Simulation summary

formula; symmetry; expt.; theory; remark; result
Na3Ag(NO3)4; R32, no. 155; -; r2SCAN; -; theoretical min. direct gap 2.81 eV
Mo2SBr2; Cmcm, no. 63; band gap 1.64 eV (single crystal, 298 K, cleaved surface, p-type, scanning tunneling spectroscopy), band gap 1.64 eV (292 K, scanning tunnelling spectroscopy); HSE06; -; "theoretical min. direct gap 1.79 eV; theoretical SOC-corrected band gap 1.79 eV"
CoPS; Pmn21; CoPS (pyrite-type derivative, tetragonal): band gap 0.4 eV (298 K); HSE06; -; "theoretical min. direct gap 1.89 eV; theoretical SOC-corrected band gap 1.15 eV"
sodium vanadium oxide (NaVO2); C2/m, no. 12; -; HSE06; -; theoretical min. direct gap 3.03 eV
strontium protactinium oxide (Sr2PaO4); Pbam, no. 55; -; HSE06; -; theoretical min. direct gap 1.16 eV
Rb2IrCl4F2; C2/m, no. 12; -; r2SCAN+rVV10; -; theoretical min. direct gap 0.40 eV
X1-Ho2SiO5; -; -; HSE06; 4f levels left out; theoretical min. direct gap 6.70 eV
Mn2FeGaO6; P1; -; HSE06; -; theoretical min. direct gap 1.81 eV